HfPtSi in F-43m; GW (G₀W₀@PBEsol); theoretical E_g 1.69 eV
CaCd2P2 in C2/m, no. 12; HSE06@PBE; theoretical E_g 1.67 eV [experiment: CaCd2P2 (P-3m1): band gap = 1.58 eV (powder, photoluminescence)]